Computed values

Br2OV (Immm), magnetic ordering: ferromagnetic by HSE06+D3(BJ) => maximum spin magnetic moment on a single atom 1.106 μB
Ga3Pu (Pm-3m) by PBEsol (remark: doubtful: the result may have an error that comes from the set-up or the analysis) => maximum spin magnetic moment on a single atom 4.843 μB
RbNdS2 (R-3m), +1.5% shear strain between [0001] and [11-20] by TM => maximum spin magnetic moment on a single atom 2.965 μB
CaFeGeO6Sr (P4_2/mmc) by HSE06 => maximum spin magnetic moment on a single atom 3.669 μB
AgBr6CuIr (R3) by HSE06+D3(BJ) => maximum spin magnetic moment on a single atom 0.358 μB
Mo3Ni2O8 (P6_3mc) by HSE06 (remark: doubtful: a label or description may not fit the structure that was computed) => maximum spin magnetic moment on a single atom 1.723 μB [expt.: ordered moment = 1.47 μB (hexagonal, polar honeycomb M2Mo3O8 type, single crystal, for Ni, 2 K, single-crystal neutron diffraction)]
CaFe3O4 (R-3c) by PBE+U => maximum spin magnetic moment on a single atom 3.730 μB
BeMnTe2 (I-42d) by HSE06 (remark: not the ground state) => maximum spin magnetic moment on a single atom 4.517 μB
Cd2CuF8Sr (Cmmm) by vdW-DF2 => maximum spin magnetic moment on a single atom 0.742 μB
FLaNb2NiO7 (P4/mmm) by PBEsol => maximum spin magnetic moment on a single atom 1.591 μB
F6MgMnRb2 (P4/mmm), (001) in-plane biaxial strain of +1% by DSH (remark: not the ground state) => maximum spin magnetic moment on a single atom 4.724 μB
CrLi3O8 (I-42m) by RS-DDH => maximum spin magnetic moment on a single atom 1.396 μB
F12FeGe2Mn3 (C2) by PBE0 => maximum spin magnetic moment on a single atom 4.377 μB
MnSnSr (P4/nmm), at 1.5 GPa by GAM => maximum spin magnetic moment on a single atom 4.114 μB
Ba2MnSe4 (Fmmm), uniaxial strain ∥ [100]: -3% by BEEF-vdW (remark: not the ground state) => maximum spin magnetic moment on a single atom 3.107 μB
FeRbSe2 (C2/c) by r²SCAN => maximum spin magnetic moment on a single atom 3.252 μB [expt.: ordered moment = 2.66 μB (powder, for Fe, neutron diffraction)]